Simulation summary

Calculations on Hg$_6$Mo in Fm$\bar{3}$m, no. 225 with MACE-MPA-0 (machine-learned potential) yield a ΔH$_f$ of 0.30 eV/atom.
Calculations on MoNiP2 in P-3m1 (-0.8% biaxial strain in the (0001) plane) with GGA-PBEsol yield a computed band gap E$_g$ of 0.00 eV.
With GGA-PBEsol, we obtain for CeB3C3 in R3m an a of 6.023 Å, a unit-cell edge length c of 6.291 Å, a crystal density of 5.257 g/cm3 and a mean nearest-neighbor separation of 1.667 Å.
With rev-vdW-DF2, we obtain for Pb$_3$C$_2$Ge in P3m1, no. 156 a ΔH$_f$ of 1.18 eV/atom.
Calculations on RuTaP$_2$ in Pmm2, no. 25 with GGA-PBE yield a ΔH$_f$ of -0.61 eV/atom.
With GGA-PBE, we obtain for LuYLa$_2$O$_6$ in Pm, no. 6 an average volume per atom of 14.9 A^3/atom.
With PET-OMAD-S (machine-learned potential), we obtain for Sc2GeSiO7 in Cm an average volume per atom of 11.9 A^3/atom.
Calculations on Nb$_2$TaCN$_2$ in Immm, no. 71 (under biaxial strain of -1.5% in the (001) plane) with MACE-MPA-0 (machine-learned potential) yield a strain energy per atom of 5.810 meV/atom and an average in-plane stress (σ$_{xx}$ + σ$_{yy}$)/2 (tensile > 0) of -5.731 GPa.
With LDA+U, we obtain for Ti$_2$MnCdO$_6$ in R3, no. 146 (remark: doubtful) a CBM effective mass of 2.44 mₑ.
With GGA-PBEsol, we obtain for TiHfLaKO$_6$ in F$\bar{4}$3m, no. 216 a ΔH$_f$ of -3.21 eV/atom.
With B3LYP, we obtain for HfGeO$_4$ (hafnium germanate) in Pmmn, no. 59 (keeping the HfZrO$_4$ lattice) a computed lowest direct bandgap of 1.966 eV.
With GGA-PBEsol, we obtain for Cd$_2$SrAs$_2$ in P$\bar{3}$m1, no. 164 (+2% [1$\bar{1}$00] uniaxial strain) (remark: doubtful: the gap is so narrow that the bands may be crossed or inverted) a computed lowest direct bandgap of 0.097 eV.
Experimentally, GdScO3 (perovskite, Pnma) has a density of 6.638 g/cm³ (from unit-cell volume). With GGA-PBEsol, we obtain for GdScO$_3$ (gadolinium scandate) in P3m1, no. 156 a crystal density of 6.678 g/cm3, a mean nearest-neighbor separation of 2.159 Å, an a of 3.553 Å, a unit-cell edge length c of 5.690 Å and a mean distance between the scandium site and the 4 closest atoms of 2.069 Å.
In the lab, unstrained SiC (8-layer polytype, P63mc) shows a volume of 10.34 Å³/atom (diffraction). Calculations on 8H-silicon carbide in P6$_3$mc, no. 186 (-0.75% [11$\bar{2}$0] uniaxial strain) with MACE-MPA-0+D3(BJ) (machine-learned potential) yield an average volume per atom of 10.3 A^3/atom.
With GGA-PBEsol, we obtain for WNbTaC$_3$ in Imm2, no. 44 a mean density of states in a window of roughly ±0.2 eV centred on E$_F$ of 0.389 states/eV per atom, a Drude plasma energy ħω_p averaged over directions of 7.057 eV and a mean ρ$_0$ × λ over crystal directions of 7.582 10⁻¹⁶ Ω m².
Calculations on ordered W$_{0.75}$Mo$_{0.25}$O$_3$ in P4, no. 75 (under biaxial strain of -1.5% in the (001) plane) with MACE-MPA-0 (machine-learned potential) yield a strain energy per atom of 3.252 meV/atom and an average in-plane stress (σ$_{xx}$ + σ$_{yy}$)/2 (tensile > 0) of -2.567 GPa.
With r²SCAN+rVV10, we obtain for In2ScAlN4 in Cm (+2% uniaxial strain along [100], other dimensions held) a hole conductivity effective mass (directional harmonic mean) of 1.447 mₑ, a strain energy per atom of 3.864 meV/atom and a stress along the uniaxial loading direction (positive for tension) of 4.805 GPa.
With revTPSS, we obtain for a two-dimensional crystal of ordered W$_{0.5}$Mo$_{0.5}$Te$_2$ (under an in-plane biaxial strain of +1.2%) a hole conductivity effective mass (directional harmonic mean) of 0.510 mₑ.
Experimentally, unstrained NaFeAs (tetragonal, P4/nmm) has a = 3.945, c = 6.997 Å (above structural transition at 52 K). Calculations on NaFeAs (sodium iron arsenide) in P4/nmm, no. 129 (under biaxial strain of +2.4% in the (001) plane) with GGA-PBEsol yield an a of 3.960 Å, a unit-cell edge length c of 6.675 Å, a crystal density of 4.877 g/cm3, a mean nearest-neighbor separation of 2.552 Å, a shortest Fe nearest-neighbour distance of 2.325 Å and a first-shell Fe bond distance (max.) of 2.325 Å.
Calculations on PdPt$_2$Fe$_6$Mn in P4mm, no. 99 (+1% [001] uniaxial strain) with GGA-PBEsol yield a magnetic moment of 1.65 μB/atom.
With optB88-vdW, we obtain for VTa$_5$C$_6$ in C2/m, no. 12 an average volume per atom of 11.0 A^3/atom.
With SevenNet-0 (machine-learned potential), we obtain for Mo$_7$VN$_8$ in P3m1, no. 156 (remark: without LO-TO splitting) a highest optical phonon frequency at Γ of 654 cm⁻¹.
With GGA-PBE, we obtain for Ni2Ge in Pnma (-1% biaxial strain in the (100) plane) an average volume per atom of 12.0 A^3/atom.
With GGA-PBEsol, we obtain for TaTiSi$_4$ in F222, no. 22 (under biaxial strain of -1% in the (010) plane) an average volume per atom of 13.9 A^3/atom.